{"compound": "sodium (Na)", "space_group": "Im-3m, cubic", "method": "DFT-PBE", "atomic volume [Å3/atom]": 37.1, "measured": "volume = 37.71 Å³/atom (5 K, diffraction)"}
{"compound": "hcp cobalt", "method": "MACE-MPA-0 (machine-learned potential)", "bulk elastic modulus [GPa]": 201, "measured": "bulk modulus = 196 GPa (hcp, extrapolated to 0 K)"}